{"formula": "MgAg2Zn", "sg": "Fm-3m", "xc": "GGA-PBEsol", "elastic constant C44 [GPa]": 61.09, "Poisson's ratio (Hill average)": 0.362}
{"formula": "3C-SiC", "case": "+0.8% uniaxial strain along [110]", "experiment": "unstrained SiC (F-43m): volume 10.35 Å³/atom (diffraction)", "xc": "GFN1-xTB (tight binding)", "volume [Å³ per atom]": 11.3}
{"formula": "GaBAs2", "sg": "R3m, rhombohedral", "case": "-0.75% biaxial strain in the (0001) plane", "xc": "revPBE", "volume [Å³ per atom]": 18.9}
{"formula": "K2PtBr4", "sg": "P4/mmm", "case": "-1% biaxial strain in the (001) plane", "experiment": "unstrained K2PtBr4 (P4/mmm): highest zone-centre phonon 232 cm⁻¹ (powder, far-infrared transmission)", "xc": "GGA-PBEsol", "remark": "without LO-TO splitting", "top optical phonon [cm⁻¹]": 237}